Ag$_{2}$CdS$_{4}$Ti (I$\bar{4}$, no. 82) was studied in HSE06, where its calculated smallest valence-to-conduction band gap at the same k-point equals 2.566 eV.
Within r2SCAN, Hg$_{7}$STe$_{6}$ (R$\bar{3}$m, no. 166) (remark: without LO-TO splitting) is found to have a maximum zone-center phonon frequency (no LO-TO splitting) of 152 cm⁻¹.
Within HISS+SOC, B$_{2}$Pd$_{3}$ (R$\bar{3}$c, no. 167) is found to have a calculated band-gap energy of 0.00 eV.
Within PET-OMAD-S (machine-learned potential), SiSrY (I4/mmm, no. 139) is found to have a G$_{VRH}$ of 27.72 GPa, an isotropic Young's modulus in the Voigt–Reuss–Hill (VRH) scheme of 67.84 GPa, a second-order elastic constant C$_{11}$ of 75.47 GPa, a second-order elastic constant C$_{12}$ of 25.16 GPa, a second-order elastic constant C$_{13}$ of 21.39 GPa and a second-order elastic constant C$_{33}$ of 81.70 GPa.
BiLiO$_{6}$Ti$_{2}$ (P4mm, no. 99) was studied in SevenNet-0 (machine-learned potential), where its min. optical phonon freq. at Γ (imag. as negative) equals -30.70 cm⁻¹.
CaO$_{6}$Sb$_{2}$Ti (R3, no. 146) was studied in PBEsol, where its G$_{VRH}$ equals 19.88 GPa, its isotropic Young's modulus in the Voigt–Reuss–Hill (VRH) scheme equals 52.50 GPa, its second-order elastic constant C$_{11}$ equals 121.3 GPa, its second-order elastic constant C$_{12}$ equals 86.36 GPa, its second-order elastic constant C$_{13}$ equals 14.18 GPa and its second-order elastic constant C$_{33}$ equals 49.33 GPa.
Within HSE06+BSE, FH$_{2}$K$_{2}$Rb (I4/mmm, no. 139) (+1.5% biaxial strain in the (001) plane) is found to have a ground-state direct-exciton binding energy of 1.278 eV, a lowest optically allowed excitonic transition energy of 3.647 eV and a refractive index at λ = 589 nm from the Bethe–Salpeter equation of 1.821.
In the lab, Ge2Y (Cc (tetragonal), I41/amd) shows a band gap of 0 eV (a metal, no gap). Within PBEsol, Ge$_{2}$Y (P6/mmm, no. 191) is found to have a calculated band-gap energy of 0.00 eV.
Within PBEsol, Ge$_{3}$Hf$_{4}$SiZr$_{4}$ (I4mm, no. 107) is found to have a second-order elastic constant C$_{33}$ of 283.8 GPa, a second-order elastic constant C$_{44}$ of 71.18 GPa, a Hill-averaged Poisson ratio of 0.304, a polycrystalline longitudinal sound velocity of 4.659 km/s, a polycrystalline shear wave velocity of 2.471 km/s and a Debye temperature Θ$_{D}$ from the average sound velocity of 306.9 K.
Within PBEsol+DMFT, MnPt$_{2}$ (Immm, no. 71) (remark: not the ground state) is found to have a largest lasting magnetic moment of any d shell in the paramagnetic regime of 3.808 μB and a largest equal-time local magnetic moment of any d shell of 3.937 μB.
O$_{4}$SiSn (Cmmm, no. 65) was studied in rMS-RPBEl, where its mean atomic volume equals 10.1 A^3/atom.
Within PBEsol, MgCuTeF (P4/nmm) is found to have a min. optical phonon freq. at Γ (imag. as negative) of 60.82 cm⁻¹.
Within PBEsol, CuNaS (P$\bar{6}$m2, no. 187) is found to have a G$_{VRH}$ of 25.92 GPa, an isotropic Young's modulus in the Voigt–Reuss–Hill (VRH) scheme of 66.80 GPa, a second-order elastic constant C$_{11}$ of 150.2 GPa, a second-order elastic constant C$_{12}$ of 72.10 GPa and a second-order elastic constant C$_{13}$ of 14.30 GPa.
Within PET-OMat-S (machine-learned potential), CuNNi$_{3}$ (Pm$\bar{3}$m, no. 221) is found to have a min. optical phonon freq. at Γ (imag. as negative) of 148.6 cm⁻¹.
HfRh4Zn2Ga (P4/mmm) was studied in SCAN, where its mean atomic volume equals 14.0 A^3/atom.
Within LDA, Cl$_{4}$F$_{2}$LuY (C2, no. 5) (remark: doubtful: it includes the strain energy of another functional's geometry) is found to have a formation enthalpy of -3.11 eV/atom.
Measurements on CaCuO2 (infinite-layer, P4/mmm) find a highest zone-centre phonon of 573 cm⁻¹ (film, 300 K, infrared reflectivity). CaCuO$_{2}$ (P4/mmm, no. 123) (+1.5% uniaxial strain along [110], other dimensions held) was studied in r2SCAN (remark: without LO-TO splitting), where its maximum zone-center phonon frequency (no LO-TO splitting) equals 576 cm⁻¹.
In experiments on CdHgO2 (C2/m), the volume is 15.04 Å³/atom (diffraction). Within optB88-vdW, CdHgO$_{2}$ (P4/mmm, no. 123) is found to have a mean atomic volume of 14.2 A^3/atom.
CdKNaO$_{2}$ (C2/m, no. 12) (on the lattice of RbNaCdO2) was studied in HSE06 (remark: without LO-TO splitting), where its maximum zone-center phonon frequency (no LO-TO splitting) equals 477 cm⁻¹.
CaHe2ZrF6 (Fm-3m) was studied in PBEsol, where its mean atomic volume equals 15.5 A^3/atom.
Within HSE06, GaAlSb2 (P21/m) is found to have a calculated band-gap energy of 0.59 eV.
PtCo3Ge2 (P4mm) was studied in r2SCAN, where its mean atomic volume equals 13.1 A^3/atom.
BaMg$_{2}$N$_{2}$ (P$\bar{3}$m1, no. 164) (at 3 GPa) was studied in r2SCAN (remark: without LO-TO splitting), where its maximum zone-center phonon frequency (no LO-TO splitting) equals 514 cm⁻¹.
HfN$_{2}$Sc$_{2}$ (R$\bar{3}$m, no. 166) was studied in r2SCAN, where its mean atomic volume equals 14.2 A^3/atom.